CsCl-type ScAg
functional: SCAN
formation energy: -0.36 eV per atom
experiment: formation enthalpy -52.5 kJ/mol

alpha-dysprosium(III) sulfide
functional: B3LYP
formation energy: -2.33 eV per atom

α-antimony(III,V) oxide
functional: vdW-DF-cx
formation energy: -1.43 eV per atom
experiment: formation enthalpy -907.5 kJ/mol for Sb2O4 (cervantite, 298.15 K)

SrIn2O4 (space group Pnma)
functional: r2SCAN meta-GGA
formation energy: -2.24 eV per atom

orthorhombic Rh2Si (space group Pnma)
functional: r2SCAN meta-GGA
formation energy: -0.75 eV per atom

rhombohedral AgBiP2Se6 (space group R-3)
functional: GGA-PBEsol
formation energy: -0.17 eV per atom

Li2SiO3 (space group Cmc21)
functional: GGA-PBEsol
formation energy: -2.59 eV per atom
experiment: formation enthalpy -1648.1 kJ/mol (298 K)

chalcopyrite cadmium tin phosphide (space group I-42d)
functional: PBE0
formation energy: -0.17 eV per atom
experiment: formation enthalpy -89.8 kJ/mol

orthorhombic SmCrO3 (samarium chromite) (space group Pnma)
functional: SCAN
formation energy: -3.24 eV per atom

orthorhombic Ni4B3 (space group Pnma)
functional: r²SCANh
formation energy: -0.28 eV per atom
experiment: formation enthalpy -179.1 kJ/mol (orthorhombic, 298 K)

Heusler alloy Ru2TiGe
functional: HSEsol
formation energy: -1.00 eV per atom

NaCl-type strontium sulphide
functional: RPBE
formation energy: -2.09 eV per atom
experiment: formation enthalpy -473 kJ/mol (298 K, thermochemical tables)

orthorhombic KCN (potassium cyanide) (space group Pmmn)
functional: revPBE
formation energy: -0.27 eV per atom
experiment: KCN (Fm-3m): formation enthalpy -113 kJ/mol (298 K)

cubic LiI (lithium iodide) (space group Fm-3m)
functional: r²SCANh
formation energy: -1.40 eV per atom
experiment: formation enthalpy -271 kJ/mol (cubic)

monoclinic SrSeO4 (strontium selenate) (space group P2_1/c)
functional: revTPSS
formation energy: -1.69 eV per atom
experiment: formation enthalpy -1143 kJ/mol (298 K)

D8₈ Mn5Si3
functional: PET-OMat (a learned potential that was trained on PBE), at its own relaxed structure and not DFT's
formation energy: -0.35 eV per atom
experiment: formation enthalpy -200.9 kJ/mol, or -0.2603 eV/atom (298 K)